DFT results

* LaRu2Si2B in P4/mmm: PET-OMat-S (machine-learned potential) shear modulus (Hill average) 100.2 GPa, Young's modulus (Hill average) 247.6 GPa, elastic constant C11 343.6 GPa, elastic constant C12 99.01 GPa, elastic constant C13 63.18 GPa, elastic constant C33 280.8 GPa
* BaPtCdSn2 in Imm2: DFT (LDA) (remark: doubtful: it includes the strain energy of another functional's geometry) formation energy -0.62 eV per atom
* Y2ScAg3O6 in C2/m: MACE-MPA-0+D3(BJ) (machine-learned potential) volume 15.7 Å³ per atom
* thallium hafnium bromide in C2/m: PET-MAD-S 1.6 (machine-learned potential) volume 33.1 Å³ per atom
* Hg3As2Cl2 in P-1: optB88-vdW volume 29.4 Å³ per atom
* Ba4Ge3O10 in I4/mmm, ε_[110] = -0.75%, uniaxial: DFT (PBEsol) (remark: without LO-TO splitting) highest zone-center phonon frequency 586 cm⁻¹
* ordered Sn0.25Ge0.75 in R-3m, ε_[11-20] = +2%, uniaxial: HSE12 density of states within about 0.2 eV of the Fermi level 0.020 states/eV per atom, energy relative to the unstrained cell 3.439 meV/atom, uniaxial stress, positive in tension 2.119 GPa
* YPt3P in P4mm: hybrid DFT (HSE06) formation energy -1.20 eV per atom
* stannic oxide in I-4: PBEsol+D3(BJ) (remark: doubtful: it includes the strain energy of another functional's geometry) formation energy -1.32 eV per atom [expt.: SnO2 (tetragonal, P42/mnm): formation enthalpy = -577.6 kJ/mol (298.15 K)]
* Sc2NbSi2 in P4/mbm: hybrid DFT (HSE06) formation energy -0.75 eV per atom
* Ag4Au2TaNbSe3S5 in Pm: DFT (r2SCAN) volume 27.9 Å³ per atom
* Pb6SSe3Te2 in Pmm2: DFT (r2SCAN) hole mass (harmonic mean over directions) 0.124 m_e
* ordered Cd0.25Hg0.25Zn0.5S in R3m: DFT (PBEsol) (remark: doubtful) static dielectric constant 12.0
* LaZrSi3 in P6_3/mmc: hybrid DFT (HSE06) (remark: doubtful: it includes the strain energy of another functional's geometry) formation energy -0.76 eV per atom
* ordered In0.2Ga0.4Al0.4As in Imm2: PET-MAD-S 1.6 (machine-learned potential) bulk modulus 64 GPa
* ScNi5 in F-43m: TPSS (remark: doubtful: it includes the strain energy of another functional's geometry) formation energy -0.24 eV per atom
* La2AuSb in P4/mmm: DFT (PBEsol) lowest optical phonon at the zone centre (negative if imaginary) 21.94 cm⁻¹
* ordered ZnS0.6Te0.4 in Imm2: PET-OMat-S (machine-learned potential) (remark: without LO-TO splitting) highest zone-center phonon frequency 313 cm⁻¹
* Zn3CdGa2P2N8 in P1: hybrid DFT (HSE06) lowest optical phonon at the zone centre (negative if imaginary) 108.9 cm⁻¹
* V2Ru2PtAu3 in Fmmm: SevenNet-l3i5 (machine-learned potential) bulk modulus 198 GPa
* GdCo3Pt2 in P6/mmm: HISS net magnetic moment 2.39 μB per atom
* Sb3AsS2Se4 in Cm: HSE06+D3(BJ) hole mass (harmonic mean over directions) 0.331 m_e
* ordered Ba0.25Sr0.5Ca0.25Te in Cmmm: DFT (r2SCAN) lowest optical phonon at the zone centre (negative if imaginary) 49.22 cm⁻¹, mean electronic relative permittivity 5.495, long-wavelength refractive index (mean over directions) 2.344
* WNbCN in Pmma: DFT (r2SCAN) electron-phonon coupling constant λ 0.237, electrons' mean free path at 300 K 12.82 nm
* B6Si in R-3m: DFT (r2SCAN) volume 9.3 Å³ per atom [expt.: B6Si (Pm-3m): volume = 10.06 Å³/atom (diffraction)]
* Ba2SrTiSn2O9 in P-3m1: DFT (PBEsol) (remark: doubtful: two programs disagree under PBEsol) static dielectric constant 47.5
* ZrTa2Ge2Si4 in C222: DFT (LDA) (remark: doubtful: it includes the strain energy of another functional's geometry) formation energy -0.53 eV per atom
* AuInI4 in I-4: SCAN+rVV10 volume 38.8 Å³ per atom
* Nb3Mo2 in Fmmm: DFT (r2SCAN) lattice constant a 4.560 Å, lattice constant b 4.573 Å, lattice constant c 16.24 Å, density 9.231 g/cm³, mean distance to the nearest neighbour 2.769 Å, mean distance from Mo to its 8 nearest neighbours 2.783 Å
* CdZn6Te7 in R3m: DFT (r2SCAN) volume 29.5 Å³ per atom
* α′-Ag3In, under uniaxial strain of +1% in the [111] direction, other dimensions fixed: DFT (PBEsol) (remark: doubtful: the k-mesh, or the interpolation on it, may be too coarse) energy relative to the unstrained cell 0.524 meV/atom, uniaxial stress, positive in tension 1.135 GPa
* iodine pentafluoride in Cmc2_1: r2SCAN+D3(BJ) volume 16.1 Å³ per atom [expt.: IF5 (C2/c): volume = 15.91 Å³/atom (diffraction)]